Computed values

Formula	Symmetry	System	Theory	Remark	Result	experiment
spinel ZnGa2O4	Fd-3m	-1.5% uniaxial strain along [110]	B1WC	-	theoretical Eg (direct) 4.279 eV	-
RhTaO4	Cmmm	-	DFT (r2SCAN)	-	volume 11.2 Å3/atom	-
dhcp palladium	-	uniaxial [11-20] strain of -1.6%	hybrid DFT (HSE06)	without LO-TO splitting	highest optical phonon frequency at Γ 218 cm^-1	-
Mo2Rh	I4/mmm	-	LDA (VWN)	-	N(E) within ~0.2 eV of EF 0.521 states/eV per atom; avg. Fermi velocity vF 5.952 10⁵ m/s	-
SrAu2Cd	R-3m	-	DFT (PBEsol)	-	volume 24.2 Å3/atom	-
MgCdPd3Si	R3m	-	AM05	-	N(E) within ~0.4 eV of EF 0.279 states/eV per atom	-
tellurium trioxide	R-3c	at p = 4 GPa	DFT (r2SCAN)	-	min. optical phonon freq. at Γ (imag. as negative) 231.5 cm^-1; κl,avg (300 K) 69.67 W m⁻¹ K⁻¹; κL perpendicular to c at 300 K 59.04 W m⁻¹ K⁻¹; c-axis κ_lat at 300 K 90.92 W m⁻¹ K⁻¹; κl,avg (300 K, no isotope scattering) 72.56 W m⁻¹ K⁻¹	-
In4Bi3P	P-43m	-	PET-OMAD-S (machine-learned potential)	-	GH 13.72 GPa; Hill Young's modulus EH 36.99 GPa; frequency of the highest optical mode at Γ in the computed cell 267.3 cm^-1; formation energy referenced to the F-43m phases of InP and InBi 42.05 meV per atom; polycrystalline Poisson's ratio ν (Hill average) 0.348; speed of sound (longitudinal, polycrystalline) 2.954 km s⁻¹	-
Rh2O3(II)-type gallium(III) oxide	-	-	PET-MAD-S 1.6 (machine-learned potential)	-	volume 9.4 Å3/atom	Ga2O3 (C2/m): volume 10.44 Å³/atom (273 K, diffraction)
Ni4ZnAl3	P4/mmm	-	PET-OMat-S (machine-learned potential)	-	min. optical phonon freq. at Γ (imag. as negative) 108.5 cm^-1	-
CsNS3	R3m	-	hybrid DFT (HSE06)	-	ΔHf 0.01 eV atom⁻¹	-
PbCdSn2Se4	C2/m	-	DFT (PBEsol)	-	cell parameter a 13.77 Å; lattice parameter b 4.196 Å; unit-cell parameter c 7.289 Å; volumetric mass density 6.988 g/cc; ⟨dNN⟩ 2.893 Å; conventional unit-cell parameter β 100.0 °	-
YNi3Ag2	P6/mmm	-	DFT (r2SCAN)	-	theoretical Eg 0.00 eV	-
Au2Cu	I4/mmm	-	DFT (r2SCAN)	without LO-TO splitting	highest optical phonon frequency at Γ 198 cm^-1	-
Sc2Co3Ga	R-3m	at p = 2.5 GPa	optPBE-vdW	without LO-TO splitting	highest optical phonon frequency at Γ 347 cm^-1	-
RbLiGa2S4	I-4	+3% biaxial strain parallel to (100), zero out-of-plane strain	DFT (r2SCAN)	without LO-TO splitting	highest optical phonon frequency at Γ 357 cm^-1	-